Calculated properties

r2SCAN predicts that Pb2Sn4SSe5 [Cm] (-0.5% uniaxial strain along [001]) has a volume of 28.0 Å³/atom.
MEAM (force field) gives MnCo [Amm2] a volume of 11.5 Å³/atom.
rev-vdW-DF2 predicts that SnSeTe [P3m1] (remark: doubtful: it relaxed to a cell whose proportions differ from the given one's by over 8%) has a volume of 29.0 Å³/atom.
rev-vdW-DF2 gives GeSb₄Se₄ [P3̄m1] a volume of 27.0 Å³/atom.
GFN1-xTB (tight binding) predicts that 2H-WSe2 [P63/mmc] (+1.5% biaxial strain in the (0001) plane) has a volume of 19.3 Å³/atom. In experiments on unstrained WSe2 (P63/mmc), the volume is 20.15 Å³/atom (diffraction).
PBEsol predicts that ScTaV₂Re₂ [Imm2] (at a pressure of 8 GPa) has a volume of 15.2 Å³/atom.
rigid-ion Morse (force field) predicts that BaSrZrSnO₆ [F4̄3m] (uniaxial strain ε = +3% along [001]) has a volume of 14.4 Å³/atom.
PBE gives Mg₂AsI [R3m] (at a pressure of 2 GPa) a volume of 30.2 Å³/atom.
vdW-DF2 gives TiPBr [P6̄m2] a volume of 25.6 Å³/atom.
PET-OMat-S (machine-learned potential) gives FeB-type titanium monosilicide [Pnma] (biaxially strained by -0.75% in the (001) plane) a volume of 14.8 Å³/atom.
PET-MAD-S 1.6 (machine-learned potential) gives D023 hafnium trialuminide (biaxially strained by +1.5% in the (100) plane) a volume of 17.2 Å³/atom.
PBEsol gives In₃Ga₄P₇ [R3m] a volume of 22.3 Å³/atom.